Calculations on HgPtTi (P4/nmm, no. 129) with HSE12s yield a density of states within about 0.2 eV of the Fermi energy of 0.513 states/eV per atom.

Calculations on TiPdNiAl (F-43m) with LDA (VWN) yield a density of states within about 0.2 eV of the Fermi energy of 0.866 states/eV per atom and an avg. Fermi velocity vF of 2.920 10⁵ m/s.

Calculations on GaAl2BaSi (I4mm, no. 107) with HSE06 yield a density of states within about 0.2 eV of the Fermi energy of 0.368 states/eV per atom.

With PBEsol, we obtain for Al4NiLaGe2 (R-3m, no. 166) (ε_biax = -2% in the (0001) plane) a density of states within about 0.2 eV of the Fermi energy of 0.228 states/eV per atom, a strain energy Es of 9.131 meV/atom and an average of the two in-plane principal stresses (tension taken as positive) of -4.011 GPa.

With mBEEF, we obtain for VWRhNi (Pmmm) (on the lattice of VWRhPt) a density of states within about 0.2 eV of the Fermi energy of 0.659 states/eV per atom, an avg. Fermi velocity vF of 4.388 10⁵ m/s and a maximum spin magnetic moment on a single atom of 0.084 μB.

With HSE03, we obtain for Zn2AuTi3 (P4mm, no. 99) a density of states within about 0.2 eV of the Fermi energy of 0.395 states/eV per atom.

With rev-vdW-DF2, we obtain for TiZr3P2Se4 (Pm, no. 6) (remark: doubtful) a density of states within about 0.2 eV of the Fermi energy of 0.416 states/eV per atom.

With PBEsol, we obtain for HfAgZn2 (Fm-3m) a density of states within about 0.2 eV of the Fermi energy of 0.461 states/eV per atom, an avg. Fermi velocity vF of 5.227 10⁵ m/s, a GH of 41.27 GPa, a Hill Young's modulus EH of 111.3 GPa, a second-order elastic constant C11 of 151.4 GPa and a second-order elastic constant C12 of 108.7 GPa.

Calculations on NiHfY (P4/nmm, no. 129) with HSE06 yield a density of states within about 0.2 eV of the Fermi energy of 0.818 states/eV per atom.

Calculations on Pd5Pt3 (R-3m, no. 166) (using the Pt3Ag5 cell parameters) with HISS (remark: doubtful) yield a density of states within about 0.2 eV of the Fermi energy of 1.286 states/eV per atom.

Calculations on AuPtCa2P2 (P-6m2, no. 187) (ε_biax = +3% in the (001) plane) with r2SCAN yield a density of states within about 0.2 eV of the Fermi energy of 0.225 states/eV per atom, a strain energy Es of 13.36 meV/atom and an average of the two in-plane principal stresses (tension taken as positive) of 3.493 GPa.

With revTPSS, we obtain for In3Pd2 (P-3m1, no. 164) (+2% strain applied along the [11-20] axis) a density of states within about 0.2 eV of the Fermi energy of 0.304 states/eV per atom.

With LDA+U+SOC, we obtain for Hg4SSe2Te (Cmmm, no. 65) (using the Eu4SSe2Te cell parameters) a density of states within about 0.2 eV of the Fermi energy of 0.626 states/eV per atom.

With r²SCAN+SOC, we obtain for CoLuPO (P4/nmm, no. 129) a density of states within about 0.2 eV of the Fermi energy of 0.216 states/eV per atom, a maximum spin magnetic moment on a single atom of 0.533 μB and a largest orbital moment magnitude on any atom of 0.008 μB.

Calculations on YSc2Ba (P4/mmm, no. 123) with HSE06 yield a density of states within about 0.2 eV of the Fermi energy of 1.476 states/eV per atom and an avg. Fermi velocity vF of 1.981 10⁵ m/s.

With HSE06+D3(BJ), we obtain for TiHf2Se3Te3 (P3m1, no. 156) a density of states within about 0.2 eV of the Fermi energy of 0.182 states/eV per atom, a GH of 31.15 GPa, a Hill Young's modulus EH of 73.85 GPa, a second-order elastic constant C11 of 105.8 GPa, a second-order elastic constant C12 of 18.35 GPa and a second-order elastic constant C13 of 13.05 GPa.

With r2SCAN, we obtain for Cu3AsS4 (I-42m) a density of states within about 0.2 eV of the Fermi energy of 0.075 states/eV per atom.

Calculations on AlLa3O (Pm-3m, no. 221) (shear strain of +3.38% between the [110] and [001] directions) with PBEsol+D3(BJ) yield a density of states within about 0.2 eV of the Fermi energy of 0.567 states/eV per atom, a strain energy Es of 3.312 meV/atom and a τ of 1.276 GPa.

With PBEsol, we obtain for VTiGe (I4/mmm, no. 139) a density of states within about 0.2 eV of the Fermi energy of 0.565 states/eV per atom, a GH of 63.72 GPa, a Hill Young's modulus EH of 169.2 GPa, a second-order elastic constant C11 of 198.1 GPa, a second-order elastic constant C12 of 176.3 GPa and a second-order elastic constant C13 of 100.0 GPa.

Calculations on MgSc2Ga (Fm-3m) with LDA yield a density of states within about 0.2 eV of the Fermi energy of 0.740 states/eV per atom and an avg. Fermi velocity vF of 2.593 10⁵ m/s.

Calculations on InY2N (R-3m, no. 166) with AM05 yield a density of states within about 0.2 eV of the Fermi energy of 0.595 states/eV per atom and an avg. Fermi velocity vF of 4.097 10⁵ m/s.

With WC, we obtain for AlCu6Zr (P4/mmm, no. 123) a density of states within about 0.2 eV of the Fermi energy of 0.574 states/eV per atom.

Calculations on Al3RhRu2 (Cmmm, no. 65) with HSE06 yield a density of states within about 0.2 eV of the Fermi energy of 0.299 states/eV per atom.

With PBEsol, we obtain for CoGeN2 (P63/mmc, no. 194) a density of states within about 0.2 eV of the Fermi energy of 0.804 states/eV per atom.

With LDA (VWN)+SOC, we obtain for HgPdZr4 (P4/mmm, no. 123) a density of states within about 0.2 eV of the Fermi energy of 0.832 states/eV per atom.

With HSE06, we obtain for CoMo3 (Pm-3n, no. 223) (using the Mo3Al cell parameters) a density of states within about 0.2 eV of the Fermi energy of 0.598 states/eV per atom, a spin polarization near EF of -1.53 % and a maximum spin magnetic moment on a single atom of 2.287 μB.

Calculations on Al3BSb4 (R3m) with r²SCAN+rVV10 yield a density of states within about 0.2 eV of the Fermi energy of 0.029 states/eV per atom.

With WC, we obtain for BaN2 (C2/c) a density of states within about 0.2 eV of the Fermi energy of 0.469 states/eV per atom, a Drude plasma energy ħω_p averaged over directions of 4.780 eV and a direction-averaged ρλ of 12.79 10⁻¹⁶ Ω m².

Calculations on GaZr2 (I4/mcm, no. 140) with r2SCAN yield a density of states within about 0.2 eV of the Fermi energy of 0.920 states/eV per atom.

Calculations on PbScMg2 (P4/mmm, no. 123) with MVS yield a density of states within about 0.2 eV of the Fermi energy of 0.349 states/eV per atom and an avg. Fermi velocity vF of 6.729 10⁵ m/s.

Calculations on gamma′-trinickel aluminide (Pm-3m, no. 221) (-1% strain applied along the [001] axis) with LDA+SOC yield a density of states within about 0.2 eV of the Fermi energy of 1.049 states/eV per atom, a maximum spin magnetic moment on a single atom of 0.193 μB and a largest orbital moment magnitude on any atom of 0.013 μB. Experimentally, unstrained Ni3Al (cubic Cu3Au type (L1_2), Pm-3m) has an ordered moment of 0.075 μB (for Ni, magnetisation).

With rVV10, we obtain for VPtTe3S (P3m1, no. 156) a density of states within about 0.2 eV of the Fermi energy of 0.598 states/eV per atom, a spin polarization near EF of 53.38 %, a GH of 18.22 GPa, a Hill Young's modulus EH of 48.18 GPa, a second-order elastic constant C11 of 95.38 GPa and a second-order elastic constant C12 of 43.87 GPa.